HSE03 predicts that monoclinic In3AlGaN2As3 (010) [Cm] (slab thickness = 5.8 Å) has a computed band-gap energy of 1.03 eV.
DFT-PBE predicts that rhombohedral Pb4SnSe5 (11-20) [R-3m] (slab thickness = 6.4 Å) (remark: doubtful: it includes the strain energy of another functional's geometry) has a surface energy γ of 0.48 J m-2.
PET-OMat-S (machine-learned potential) predicts that orthorhombic ordered In0.25Al0.75 [Pmmm] (remark: doubtful: it relaxed to a cell whose proportions differ from the given one's by over 8%) has a volume of 19.5 Å³/atom.
DFT-PBE predicts that P replacing Te (P_Te) (3-fold site) in a sheet of Sb2Te3 (P doping level: 3.7%) has a work function of 5.03 eV.
DFT-PBE predicts that orthorhombic MgZn4SeTe4 (100) [Imm2] (slab thickness = 4.4 Å) has an ionization potential (IP) of 5.46 eV.
DFT-PBE predicts that Hf replacing Ca (Hf_Ca) (next to 1 Bi, 8 Ca and 4 In) in tetragonal Ca4InBi [P4mm] (on 1 of 16 sublattice sites) has a cell parameter a of 4.798 Å, a lattice parameter c of 8.562 Å, a ⟨d⟩ from the doped site to its 13 NNs of 3.686 Å and a relative change in mean atomic volume of -3.892 %.
LAK predicts that a two-dimensional crystal of paralaurionite (HPbOCl) (2L) has an ionization potential (IP) of 6.17 eV.
PBE+D3(BJ) gives monoclinic ordered WSe0.5Te1.5 [Pm] an electronic DOS in a window of about ±0.4 eV centered on the Fermi energy of 0.292 states/eV per atom.
HSE06@PBE gives 4H-SiC (10-10) (5.4 Å thick hydrogen-passivated film) an E_vac − E_CBM of 1.52 eV.
DFT-r2SCAN predicts that Si replacing Ga (Si_Ga) (site 3 of 6) in trigonal Ga3N2P [P3m1] (on 1 of 18 sublattice sites) has a substitution energy of 0.01 eV.
SevenNet-0+D3(BJ) (machine-learned potential) predicts that monoclinic Ga2Al2SbAs3 [Cm] has an E_form of -0.31 eV atom⁻¹.
HSE06@PBE gives the (110) surface of cubic SrF2 [Fm-3m] (12.2 Å film) an E_vac − E_CBM of 0.79 eV.
PET-OMat-S (machine-learned potential) predicts that a neutral N vacancy in TaNbCN [Pmm2] (32-atom cell, from the pure elements) has a formation enthalpy of 4.07 eV.
SCAN gives cubic ordered CdSe0.75S0.25 [P-43m] (remark: doubtful: it includes the strain energy of another functional's geometry) an energy of mixing ΔE_mix (reference states: CdS and CdSe, both in space group F-43m) of 4.342 meV atom⁻¹.
r2SCAN+rVV10 gives rhombohedral Fe2O3 (0001) [R-3c] (slab thickness = 4.4 Å) an electronic DOS in a window of about ±0.2 eV centered on the Fermi energy of 0.480 states/eV per atom, a spin polarization near the Fermi level of -98.12 % and a highest spin magnetic moment among all atomic sites of 3.236 Bohr magnetons.
DFT-PBE predicts that cubic ordered PbTe0.75S0.25 [Pm-3m] has a bulk modulus K of 41 GPa.
DFT-r2SCAN predicts that Mg substituting for In (next to 1 As and 3 P) in In6P5As [C222] (1 in 12) has a substitution energy of 0.27 eV.
DFT (LDA) predicts that Sb replacing Sn (Sb_Sn) in rock-salt SnSe [Fm-3m] (on 1 of 16 sublattice sites) has a computed E_gap (HOMO-LUMO) of 0.000 eV.
SCAN gives dhcp Al a volume of 16.2 Å³/atom. When Al (Fm-3m) is measured, the volume is 16.60 Å³/atom (diffraction).
DFT-PBEsol gives AlN [F-43m] a static relative permittivity of 8.4. In the lab, AlN (F-43m) shows a static permittivity of 8.07 (film, from the ellipsometric dielectric function).
DFT-PBE gives Mg replacing Sb (Mg_Sb) in rhombohedral GeSb2Te4 [R-3m] (on 1 of 8 sublattice sites) an electronic DOS in a window of about ±0.4 eV centered on the Fermi energy of 0.379 states/eV per atom.
DFT-PBE predicts that orthorhombic Cs2TeSe2 [Cmc2_1] has a volume of 41.4 Å³/atom.
r2SCAN+D3(BJ) predicts that Ge replacing Al (Ge_Al) (next to 8 Al, 1 Nb and 3 Ti) in monoclinic TiNbAl6 [C2/m] (on 1 of 18 sublattice sites) has a substitution energy of 0.13 eV.
DFT (LDA) gives Cu2Sb-type MnAlGe (100) (slab thickness = 3.8 Å) a work function of 4.38 eV.
MACE-MPA-0 (machine-learned potential) predicts that triclinic TiZrSnSiO8 [P-1] has a bulk modulus K of 209 GPa.
DFT-PBE predicts that tetragonal ordered Mg0.6Zn0.4O (110) [I4/mmm] (slab thickness = 6.4 Å) has a surface energy γ of 0.75 J m-2.
HSE06@PBE gives β-PbF2 (111) (slab thickness = 10.2 Å) an E_vac − E_CBM of 2.07 eV.
DFT-PBEsol predicts that neutral interstitial H (H_i) in tetragonal RuCuAl4 [I422] (24-atom simulation cell, with respect to the elemental phases) has a formation enthalpy of 0.16 eV.
DFT-PBE predicts that tetragonal YNi2B2C (100) [I4/mmm] (slab thickness = 7.0 Å) has a work function of 3.80 eV.
DFT (LDA) predicts that orthorhombic GeSi5 (100) [Imm2] (3.9 Å thick hydrogen-passivated film) (remark: doubtful: it includes the strain energy of another functional's geometry) has a surface formation energy with respect to the bulk and H2 molecules of 0.124 J m-2.
DFT-PBE gives Ta replacing Hf (Ta_Hf) in orthorhombic HfPdSi [Pnma] (Ta doping level: 25%) a cell parameter a of 6.544 Å, a b-axis length of 3.868 Å, a lattice parameter c of 7.568 Å, a ⟨d⟩ from the doped site to its 15 NNs of 3.018 Å and a relative change in mean atomic volume of -1.819 %.
DFT-PBE gives L12 ZrIr3 a volume of 15.7 Å³/atom. Experimentally, it has a volume of 15.33 Å³/atom (diffraction).